| Compound | Space group | System | Functional | Remark | Result | measured |
|---|---|---|---|---|---|---|
| Fe2SiGe | P21 | - | PET-OMat-S (machine-learned potential) | - | VRH shear modulus G 107.9 GPa; isotropic Young's modulus in the Voigt–Reuss–Hill (VRH) scheme 268.8 GPa; ν$_{VRH}$ 0.245; polycrystalline longitudinal sound velocity 6.536 km/s; isotropic aggregate V$_{S}$ 3.797 km/s; elastic-constant Debye temperature T$_{D}$ 551.3 K | - |
| Cu$_{3}$Nb | Fm$\bar{3}$m | - | PBEsol+SOC | - | calculated band-gap energy 0.00 eV | - |
| TaWMoN3 | R3 | -0.75% uniaxial strain along [0001] | MACE-MPA-0 (machine-learned potential) | - | volume 10.3 Å3/atom | - |
| SnCu$_{4}$Mn | R3m | - | PET-OMat-S (machine-learned potential) | - | E$_{f}$ 0.05 eV/atom | - |
| Al$_{4}$Ga$_{4}$Te$_{3}$SeS$_{4}$ | P3m1 | -3% strain applied along the [11$\bar{2}$0] axis | GLLB-SC | - | calculated band-gap energy 1.37 eV | - |
| Al$_{4}$CN$_{2}$Se | I$\bar{4}$2m | - | PBEsol+D3(BJ) | doubtful | reciprocal of the direction-averaged inverse hole effective mass 0.657 m₀ | - |
| VGeO4 | Pmmn | - | GGA-PBEsol | - | polycrystalline longitudinal sound velocity 8.570 km/s; isotropic aggregate V$_{S}$ 4.703 km/s; elastic-constant Debye temperature T$_{D}$ 734.8 K | - |
| Tl$_{3}$K$_{3}$H$_{4}$F$_{2}$ | C2 | using the Cs$_{3}$K$_{3}$H$_{4}$F$_{2}$ cell parameters | GGA-PBEsol | doubtful | reciprocal of the direction-averaged inverse hole effective mass 0.580 m₀ | - |
| indium | I4/mmm | +2% strain applied along the [001] axis | TM | doubtful: the k-mesh, or the interpolation on it, may be too coarse | strain energy 2.069 meV/atom; σ$_{uniaxial}$ (tensile > 0) 1.262 GPa | - |
| Zn$_{2}$CoY$_{3}$ | P4/mmm | at p = 3 GPa | optPBE-vdW | - | volume 20.7 Å3/atom | - |
| W$_{5}$Ta$_{4}$Hf | P4/mmm | - | LAK | doubtful: it includes the strain energy of another functional's geometry | E$_{f}$ 0.02 eV/atom | - |
| AgLuOSe | P4/nmm | - | GGA-PBEsol | - | volume 17.1 Å3/atom | - |
| TiMoS$_{2}$Se$_{2}$ | P$\bar{6}$m2 | - | SCAN | - | average DOS within approximately ±0.2 eV of the Fermi level 0.415 states/eV per atom | - |
| Co$_{4}$VHf$_{3}$ | P4/mmm | - | HSE | - | average DOS within approximately ±0.2 eV of the Fermi level 0.294 states/eV per atom; DOS spin polarization near E$_{F}$ 49.28 %; maximum spin magnetic moment on a single atom 1.668 Bohr magnetons | - |
| Ru2Pt4CoCu | C222 | - | HSE | doubtful | E$_{f}$ -0.07 eV/atom | - |
| Lu3Ga2Al2N7 | R3m | - | r²SCAN | - | CBM effective mass 0.33 m₀ | - |
| Hg$_{2}$Mg$_{3}$SeTe$_{4}$ | R3m | - | SevenNet-0 (machine-learned potential) | - | VRH shear modulus G 11.47 GPa; isotropic Young's modulus in the Voigt–Reuss–Hill (VRH) scheme 31.13 GPa; elastic constant C$_{11}$ 53.06 GPa; elastic constant C$_{12}$ 28.53 GPa; elastic constant C$_{13}$ 25.94 GPa; elastic constant C$_{33}$ 60.14 GPa | - |
| VSiC$_{2}$ | P3m1 | -1% strain applied along the [11$\bar{2}$0] axis | HSE12s | - | average DOS within approximately ±0.4 eV of the Fermi level 0.212 states/eV per atom | - |
| ZnPb$_{2}$Ge$_{2}$O$_{7}$ | P$\bar{4}$2$_{1}$m | at p = 3 GPa | r²SCAN | - | median optical transition energy 7.822 eV | - |
| SiO2 | P6322 | - | MVS | doubtful | reciprocal of the direction-averaged inverse hole effective mass 1.667 m₀ | - |
| Sn3Si2GeN8 | Cm | at 2.5 GPa | GGA-PBEsol | - | reciprocal of the direction-averaged inverse hole effective mass 0.685 m₀ | - |
| C6H9N5Pd | P-1 | at 2 GPa | r2SCAN+D3(BJ) | doubtful: the k-points may have missed a band edge, or a crossing of bands | CBM effective mass 5.01 m₀ | - |
| Al$_{6}$N$_{3}$As$_{2}$Sb | Cm | using the Ga$_{6}$N$_{3}$As$_{2}$Sb cell parameters | optB88-vdW | - | average DOS within approximately ±0.4 eV of the Fermi level 0.113 states/eV per atom | - |
| PdNb$_{2}$Ta$_{8}$ | C2/m | - | r²SCAN | - | a 16.66 Å; length of lattice vector b 3.317 Å; unit cell dimension c 7.317 Å; crystal density 14.81 g/cc; avg. NN distance r$_{NN}$ 2.836 Å; β angle of the conventional unit cell 105.2 deg | - |
| hexagonal Mn$_{3}$Ge | P6$_{3}$/mmc | +1.5% strain applied along the [0001] axis | MS-PBEl | - | average DOS within approximately ±0.2 eV of the Fermi level 0.670 states/eV per atom; DOS spin polarization near E$_{F}$ -17.94 %; maximum spin magnetic moment on a single atom 3.309 Bohr magnetons | unstrained Mn3Ge (hexagonal, P63/mmc): ordered moment 2 μB (for Mn, neutron diffraction) |
| MoWS$_{3}$Se | - | nanosheet, ε$_{yy}$ = +2%, other strain components zero, y in-plane and ⊥ shortest lattice vector | GGA-PBEsol | - | lowest zone-center optical phonon frequency (negative if imaginary) 122.1 cm-1 | - |
| CdSn$_{2}$S$_{3}$ | I4/mmm | chemically ordered, I4mm | GGA-PBEsol | - | volume 22.6 Å3/atom | - |
| Bi$_{8}$Te$_{3}$ | R$\bar{3}$m | -0.5% isotropic strain within the (0001) plane | r²SCAN | - | strain along the (0001) plane normal 0.758 % | - |
| Al$_{3}$Fe$_{2}$RhZr$_{3}$ | P$\bar{6}$2m | - | optPBE-vdW | - | volume 16.4 Å3/atom | - |
| tin dioxide | P6$_{3}$/mmc | - | MACE-MPA-0+D3(BJ) (machine-learned potential) | - | volume 29.8 Å3/atom | SnO2 (P42/mnm): volume 11.92 Å³/atom (diffraction) |
| Nb8Sn3AuC4 | Imm2 | - | GGA-PBEsol | - | volume 15.3 Å3/atom | - |
| Sr3MoO6 | C2/m | - | HSE | - | volume 14.8 Å3/atom | - |